First-principles data

ordered RhGa₀.₂₅Al₀.₇₅ (space group P4/mmm) / r²SCAN / volume per atom 13.3 Å^3/atom
BaCaZn (space group I4mm) / r2SCAN+SOC / volume per atom 36.3 Å^3/atom
O2 V1 (space group C2/m) / MACE-MPA-0 (machine-learned potential) / volume per atom 11.0 Å^3/atom; vs experiment: O2 V1 (P21/c): volume = 9.79 Å³/atom (diffraction)
Au5 Cu1 (space group P2/m) / EAM (force field) / volume per atom 16.1 Å^3/atom
Al2Se3 (space group Imm2) / HSE / volume per atom 25.4 Å^3/atom; vs experiment: Al2Se3 (Cc): volume = 24.63 Å³/atom (diffraction)
C1 Si3 Sn1 (space group R3m) / r²SCAN / volume per atom 18.5 Å^3/atom
LuAlF6 (space group Fm-3m) / GGA-PBEsol / volume per atom 15.3 Å^3/atom
tungstenite (WS₂) (space group P6₃/mmc) / r2SCAN+D3(BJ) / volume per atom 18.0 Å^3/atom; vs experiment: volume = 17.68 Å³/atom (diffraction)
Ag5 Mg1 (space group Amm2) / GGA-PBEsol / volume per atom 16.9 Å^3/atom
Ir3 Sc2 Zn1 (space group P-3m1) / BLYP / volume per atom 16.4 Å^3/atom
In1 O4 Ta1 (space group C2/m) / MACE-MPA-0 (machine-learned potential) / volume per atom 14.8 Å^3/atom; vs experiment: In1 O4 Ta1 (P2/c): volume = 11.98 Å³/atom (diffraction)
Pb3 Se1 Te2 (space group C2/c) / GGA-PBEsol / volume per atom 31.7 Å^3/atom
Hf1 Ni4 Si4 Ti1 Zr1 (space group Imm2) / r2SCAN+rVV10 / volume per atom 13.5 Å^3/atom
Cr1 V4 W1 (space group P2/m) / GGA-PBEsol / volume per atom 13.1 Å^3/atom
Al1 Ni1 P1 (space group F-43m) / MACE-MPA-0 (machine-learned potential) / volume per atom 13.8 Å^3/atom
Au4 Cu1 Ga2 (space group Pbam) / SevenNet-l3i5 (machine-learned potential) / volume per atom 17.2 Å^3/atom
CuPS (space group Pnma) / r²SCAN / volume per atom 17.3 Å^3/atom
Cd2 Se1 Te2 Zn1 (space group I-4m2) / optB88-vdW / volume per atom 32.2 Å^3/atom
TiMo2SiC4 (space group P3m1) / PET-OMAD-S (machine-learned potential) (remark: doubtful: it relaxed to a cell whose proportions differ from the given one's by over 8%) / volume per atom 12.0 Å^3/atom
Al3 Ir6 Rh6 Ti1 (space group Fmm2) / GGA-PBEsol / volume per atom 13.8 Å^3/atom
Cr1 Rh5 V2 (space group Amm2) / SevenNet-l3i5 (machine-learned potential) (remark: not the ground state) / volume per atom 13.7 Å^3/atom
Ta4NbTe4 (space group I4/m) / MACE-MPA-0 (machine-learned potential) / volume per atom 21.3 Å^3/atom
C7 Hf4 Nb1 Ta2 (space group C2/m) / r²SCAN / volume per atom 11.8 Å^3/atom
Al5 Ti6 W1 (space group Cmmm) / GGA-PBEsol / volume per atom 15.8 Å^3/atom
Al3 Ba1 Mn1 (space group Pm-3m) / GGA-PBEsol / volume per atom 21.0 Å^3/atom
Co5 Ta5 Ti1 W1 (space group Cm) / GGA-PBEsol (remark: not the ground state) / volume per atom 14.3 Å^3/atom
Mg1 Rh4 Zr3 (space group R-3m) / GGA-PBEsol / volume per atom 16.7 Å^3/atom
Fe1 Rh3 Sc4 (space group I4/mmm) / PET-OMat-S (machine-learned potential) / volume per atom 16.4 Å^3/atom
Pt1 Si1 Ta1 (space group Pnma) / r²SCAN / volume per atom 15.1 Å^3/atom
Ag2 Ga4 La3 (space group C2/m) / GGA-PBEsol / volume per atom 22.8 Å^3/atom
Ag1 F8 Ga1 Ni2 (space group Cmmm) / SevenNet-0 (machine-learned potential) / volume per atom 12.7 Å^3/atom
Ba4AsSe2 (space group Cmcm) / r²SCAN / volume per atom 39.3 Å^3/atom